formula	symmetry	system	method	remark	result	experimental value
MnCoNi2	Pmmm	+1.5% uniaxial strain along [010], other dimensions held	MEAM (force field)	-	energy relative to the unstrained cell 1.964 meV/atom; uniaxial stress, positive in tension 3.662 GPa	-
HFeSe2	Pnnm	+2.4% biaxial strain in the (001) plane, other dimensions held	DFT-PBEsol	-	largest spin moment on one atom 0.817 μB; energy relative to the unstrained cell 11.70 meV/atom; mean in-plane stress, positive in tension 5.339 GPa	-
CrNbCN	R3m	-	DFT (LDA)	doubtful: it includes the strain energy of another functional's geometry	formation energy -0.62 eV/atom	-
ScInSiGeO7	C2	C2 order with 100% unlike pairs	DFT (r2SCAN)	-	volume 12.3 Å³/atom	-
L12 PtAu3	Pm-3m	-0.5% uniaxial strain along [111]	RPBE	doubtful: the k-mesh, or the interpolation on it, may be too coarse	density of states within about 0.2 eV of the Fermi level 0.467 states/eV per atom; mean Fermi velocity 6.789 10⁵ m/s	-
GeSe	-	sheet, -0.8% uniaxial strain in its plane, at right angles to a shortest lattice vector	DFT-PBE	-	calculated smallest direct gap 2.455 eV	-
Mg2ZnO3	P-3m1	-1.2% uniaxial strain along [0001]	DFT (r2SCAN)	-	lowest optical phonon at the zone centre (negative if imaginary) 147.6 cm⁻¹; mean electronic relative permittivity 3.449; long-wavelength refractive index (mean over directions) 1.857; birefringence (extraordinary less ordinary index) -0.024	-
ordered InTe0.5S0.5	R-3m	-	SCAN	-	density of states within about 0.2 eV of the Fermi level 0.504 states/eV per atom; mean Fermi velocity 7.056 10⁵ m/s	-
H4CoO2BrCl	Cm	spins ferromagnetic	DFT-PBE	-	formation energy -0.85 eV/atom	-
ordered In0.5Ga0.5P0.5Sb0.5	P3m1	-	DFT-PBEsol	-	volume 27.0 Å³/atom	-
In2BSb3	Imm2	+2.4% uniaxial strain along [001], other dimensions held	DFT (r2SCAN)	-	density of states within about 0.2 eV of the Fermi level 0.046 states/eV per atom; energy relative to the unstrained cell 4.463 meV/atom; uniaxial stress, positive in tension 2.119 GPa	-
titanium orthosilicate	Cmmm	+1.5% uniaxial strain along [001]	DFT-PBEsol	-	calculated smallest direct gap 1.040 eV	-
Ga2SeTe2	R-3m	-	vdW-DF-cx	-	lowest optical phonon at the zone centre (negative if imaginary) -67.47 cm⁻¹	-
fluorite-type PtSn2	-	-2.4% biaxial strain in the (001) plane, other dimensions held	DFT-PBE	-	calculated band gap 0.00 eV	-
ordered Mo0.5W0.5S3	P4mm	-	PET-OMAD-S (machine-learned potential)	doubtful: it relaxed to a cell whose proportions differ from the given one's by over 8%	volume 28.4 Å³/atom	-
Co2HfSi2	I4/mmm	+1.6% uniaxial strain along [001]	PET-OMAD-S (machine-learned potential)	-	energy relative to the unstrained cell 2.456 meV/atom; uniaxial stress, positive in tension 3.795 GPa	-
MoVS4	-	sheet, on the lattice of HfVS4	DFT-PBE	-	net magnetic moment 0.08 μB/atom	-
2H β-gallium monoselenide	-	+1% biaxial strain in the (0001) plane	HSE06@PBE	-	calculated smallest direct gap 1.333 eV	unstrained GaSe (P63/mmc): smallest direct gap = 1.97 eV (powder, diffuse reflectance)
BaPbAl4Te8	P422	-	DFT-PBE	-	volume 34.5 Å³/atom	-
Li2NiO2	Immm	-	DFT-PBEsol	-	elastic Debye temperature 599.2 K	-
Ga2AsSb	P3m1	on the lattice of In2AsSb	DFT-PBEsol	-	lowest optical phonon at the zone centre (negative if imaginary) 50.78 cm⁻¹	-
half-Heusler ScNiBi	-	-	DFT-PBEsol	-	calculated band gap 0.17 eV	-
KNaO	F-43m	at 10 GPa	DFT-PBE	-	lattice constant a 5.723 Å; density 2.767 g/cm³; mean distance to the nearest neighbour 2.478 Å; shortest distance from Na to its first shell of neighbours 2.478 Å; longest distance from Na to its first shell of neighbours 2.478 Å; change in volume -17.65 %	-
3C-carborundum	-	+2.4% uniaxial strain along [001], other dimensions held	DFT (LDA)	-	lowest optical phonon at the zone centre (negative if imaginary) 775.8 cm⁻¹	-
TlSbPBr	R3m	+0.8% biaxial strain in the (0001) plane	DFT-PBEsol	-	lattice constant a 4.004 Å; lattice constant c 23.84 Å; density 6.575 g/cm³; mean distance to the nearest neighbour 2.886 Å; shortest distance from Tl to its first shell of neighbours 3.099 Å; longest distance from Tl to its first shell of neighbours 3.168 Å	-
HfZr2VN4	Pmm2	on the lattice of HfZr2TiN4	DFT (LDA)	-	density of states within about 0.2 eV of the Fermi level 0.479 states/eV per atom; spin polarisation near the Fermi level 14.56 %; largest spin moment on one atom 0.524 μB	-
TaMoN2	P-3m1	-	DFT-PBEsol	-	formation energy -0.86 eV/atom	-
CuFeSeTe	Pmm2	+1.6% biaxial strain in the (001) plane, other dimensions held	DFT (LDA)	-	density of states within about 0.4 eV of the Fermi level 0.395 states/eV per atom; largest spin moment on one atom 2.894 μB	-
Sn2Cd2Se3Te	Pmmm	-	PET-OMAD-S (machine-learned potential)	-	volume 25.4 Å³/atom	-
FeSi-type RuSi	P213	-	DFT-PBEsol	doubtful: it includes the strain energy of another functional's geometry	formation energy -0.69 eV/atom	RuSi (phase not stated): formation enthalpy = -84.098 kJ/mol
orthorhombic PVO4	Cmcm	spins alternating (001) planes	hybrid DFT (HSE06)	-	net magnetic moment 0.00 μB/atom	-
InGa2Al3Sb6	P31m	-	DFT-PBE	-	formation energy -0.15 eV/atom	-